Simulation summary

[r2SCAN meta-GGA] rhombohedral Mg3Zn2O5 (space group #166), In at the Mg position (site 2 of 2), substituted fraction x = 1/12 (remark: doubtful: it includes the strain energy of another functional's geometry): substitution energy = 5.34 eV
[HSE06 hybrid DFT] 2H-MoSe2: theoretical widest gap near the Fermi level = 1.353 eV, theoretical gap between filled and empty levels = 1.353 eV; vs measured: band gap 1.1 eV (2H, indirect)
[DFT (PBEsol)] monoclinic YGaO3 (space group #12), (001) surface plane, film thickness 6.0 Å: electron affinity = 4.24 eV
[DFT (PBE)] cubic Ga4P3N (space group #215) (remark: doubtful): density of states within about 0.4 eV of the Fermi level = 0.037 states/eV per atom
[DFT (PBEsol)] orthorhombic TaW (space group #65), (100) surface plane, film thickness 11.2 Å: density of states within about 0.2 eV of the Fermi level = 1.097 states/eV per atom
[DFT-LDA] ZrO2 (space group Pca21), (100) surface, 7.8 Å film: ionization energy = 7.66 eV
[WC] trigonal SiS2 (space group #154): theoretical band gap = 2.23 eV
[RPBE] trigonal Te (space group #152): theoretical gap between filled and empty levels = 0.124 eV
[DFT-LDA] GeBiSbTe4 (space group R3m): volume = 30.3 Å³/atom
[DFT-LDA] Si10GeCSn8 (space group P1): theoretical band gap = 0.00 eV
[DFT (PBEsol)] rhombohedral In3GaAlP5 (space group #160): lowest optical phonon at the zone centre (negative if imaginary) = 41.53 cm⁻¹
[DFT (PBE)] monoclinic Mn2Cu3 (space group #12), (100) surface plane, film thickness 11.0 Å: net moment = 1.45 μB/atom
[DFT (PBEsol)] monoclinic CrF2 (space group #14), (001) surface plane, film thickness 7.1 Å: mean distance to the nearest neighbour = 1.965 Å, distance between the film's outermost nuclei = 6.468 Å, shortest distance between two atoms = 1.942 Å
[PBE+D3(BJ)] trigonal Sn3S5Se (space group #156), As at the S position (site 1 of 5), substituted fraction x = 1/20 (remark: doubtful): net spin moment of the cell = 0.109 μB, largest spin moment on one atom = 0.020 μB
[DFT (PBEsol)] trigonal PtNi2CuAl6 (space group #156): lowest optical phonon at the zone centre (negative if imaginary) = 87.30 cm⁻¹
[HSE06 hybrid DFT] NaLuO2 (space group I41/amd), (001) surface, 5.0 Å film: theoretical smallest direct gap = 4.087 eV
[DFT (PBEsol)] trigonal Si2GeSn (space group #156) (remark: doubtful): density of states within about 0.2 eV of the Fermi level = 0.116 states/eV per atom
[DFT (PBEsol)] tetragonal AgInSe2, (110) surface plane, film thickness 6.4 Å: electron affinity = 4.40 eV
[SevenNet-l3i5 (machine-learned potential)] PbGe3SSe2Te, 2D form: energy of formation = -0.20 eV/atom
[r2SCAN+rVV10] triclinic MnAlO3 (space group #2), Zn at the Mn position, substituted fraction x = 1/6: net spin moment of the cell = 3 μB, largest spin moment on one atom = 3.252 μB
[PBE+D3(BJ)] 2H-NbS2, 2D form, layer count 4: work function = 6.12 eV
[DFT-LDA] vacancy-ordered double perovskite Rb2SnBr6 (space group #225), (111) surface plane, film thickness 19.1 Å: surface energy = 0.16 J/m2
[PW91] tetragonal PdSi (space group #129), (001) surface plane, film thickness 5.0 Å (remark: doubtful): density of states within about 0.2 eV of the Fermi level = 0.281 states/eV per atom
[DFT (PBEsol)] In4GaP2Sb3 (space group Cm): mean distance from P to its 4 nearest neighbours = 2.551 Å
[DFT (PBE)] M'-YTaO4 (space group #13), neutral Y antisite on the Ta site, supercell size: 24 atoms: theoretical widest gap near the Fermi level = 4.163 eV, theoretical gap between filled and empty levels = 0.047 eV; vs measured: YTaO4 (P2/c): optical gap 5.1 eV (at an unstated temperature, from absorption and luminescence, on a powder)
[DFT (PBE)] MgCdS2 (space group R-3m), neutral O interstitial, 28-atom cell, from the pure elements: defect formation energy = -0.83 eV
[DFT (PBEsol)] zinc-blende CdTe (space group F-43m): volume = 34.2 Å³/atom; vs measured: volume 34.01 Å³/atom (diffraction)
[LAK] monoclinic In2HfSiO7 (space group #8): mean electron mass = 0.41 m_e
[WC] orthorhombic CrNbSe4 (space group #31) (remark: doubtful: it includes the strain energy of another functional's geometry): energy of formation = -0.65 eV/atom
[DFT (PBE)] SrTiO3 (space group P4mm), neutral Sr vacancy, 40-atom cell: mean outward shift of the defect site's first shell of neighbours = 0.080 Å, largest shift of a host atom = 0.099 Å
[WC] orthorhombic Mg2Cd2S3Se (space group #65), Sb at the Se position, 1-in-4 doping, with -1% equibiaxial strain parallel to (010), a {001} plane of the underlying tetragonal lattice (remark: doubtful: the moment doesn't fit the electron count, so bands are partly filled on this k-mesh): net spin moment of the cell = 0.521 μB, largest spin moment on one atom = 0.137 μB
[optB88-vdW] rhombohedral Ti4CN3 (space group #166), neutral N vacancy (site 1 of 2), supercell size: 32 atoms: density of states within about 0.4 eV of the Fermi level = 0.364 states/eV per atom